Formula & Symmetry & Case & Method & Remark & Result & experiment \\
\hline
Ca$_{8}$Rh & Fm$\bar{3}$m, #225 & - & PET-OMat-S (machine-learned potential) & without LO-TO splitting & highest Γ-point phonon frequency 210 1/cm & - \\
ZrPtGe$_{2}$ & P4/nmm, #129 & - & SCAN & - & DOS within ~0.2 eV of E$_{F}$ 0.436 states/eV per atom & - \\
Bi2S3 & P31c & - & DFT-PBEsol & - & electron band mass 0.22 mₑ & Bi2S3 (Pnma): electron mass = 0.76 m_e (polycrystal, 3.4e+19 carriers per cm³, 295 K) \\
In$_{2}$MoO$_{6}$ & I$\bar{4}$2m, #121 & - & DFT-PBEsol & - & VRH shear modulus G 46.61 GPa; Hill-averaged Young's modulus 126.4 GPa; elastic constant C$_{11}$ 180.3 GPa; elastic constant C$_{12}$ 138.9 GPa; elastic constant C$_{13}$ 109.9 GPa & - \\
FePd3B4 & Pmm2 & spins parallel & DFT-PBEsol & - & maximum site-projected spin moment 1.274 μB; DOS within ~0.4 eV of E$_{F}$ 0.389 states/eV per atom; spin polarisation in the vicinity of the Fermi level -23.08 % & - \\
CuInSn & P4mm & at 4 GPa & DFT (LDA) & - & DOS within ~0.2 eV of E$_{F}$ 0.403 states/eV per atom & - \\
Mg3Au2Zn & Cmmm & -1% uniaxial strain along [010] & SevenNet-l3i5 (machine-learned potential) & - & elastic strain energy 0.191 meV per atom; uniaxial stress (+ tensile, − compressive) -0.349 GPa & - \\
Zr$_{2}$CrMnCo$_{2}$ & Cmcm, #63 & - & WC & doubtful & DOS within ~0.4 eV of E$_{F}$ 1.159 states/eV per atom; spin polarisation in the vicinity of the Fermi level -6.98 %; maximum site-projected spin moment 1.631 μB & - \\
Y$_{2}$ZnHfO$_{6}$ & C2/m, #12 & - & hybrid DFT (HSE06) & - & cell volume per atom 12.6 Å^3/atom & - \\
PbAl2S4 & I422 & - & DFT (r2SCAN) & - & cell volume per atom 23.3 Å^3/atom & - \\
Ti$_{2}$HfMoC$_{4}$ & C2/m, #12 & (001)-plane biaxial strain: -0.75% & DFT-PBEsol & - & DOS within ~0.2 eV of E$_{F}$ 0.326 states/eV per atom; elastic strain energy 2.402 meV per atom; average in-plane normal stress (+ tensile, − compressive) -4.892 GPa & - \\
MgCd$_{4}$S$_{2}$Se$_{3}$ & R3m, #160 & - & MGGAC & - & calculated minimum vertical band gap 2.010 eV & - \\
In$_{4}$GaP$_{4}$Bi & R3m, #160 & - & DFT-PBEsol & - & cell volume per atom 26.5 Å^3/atom & - \\
L12 Cu$_{3}$Ag & - & - & r²SCAN-L & doubtful & Fermi-surface average of v$_{F}$ 8.692 10⁵ m/s & - \\
MgCd2Hg2Se5 & I-4m2 & +1.6% biaxial strain in the (001) plane, other dimensions held & hybrid DFT (HSE06) & - & mean NN distance 2.670 Å; minimum first-shell coordination distance d$_{min}$ of Cd 2.688 Å; distance from Cd to its farthest first-shell neighbor 2.692 Å & - \\
Ti3W & Immm & - & PET-OMat-S (machine-learned potential) & - & ΔH$_{f}$ 0.02 eV/atom & - \\